Simulation summary

Formula; Symmetry; observed; Method; Volume per atom [Å^3/atom]
YbCl2; Pbca; volume 25.61 Å³/atom (diffraction); r2SCAN-L; 24.8
rhombohedral S; R-3; volume 23.56 Å³/atom (183 K, diffraction); vdW-DF3-opt2; 22.2
YFe3; R-3m; -; revPBE+D3; 14.5
ErPO4; I41/amd; volume 11.73 Å³/atom (diffraction); rVV10; 12.0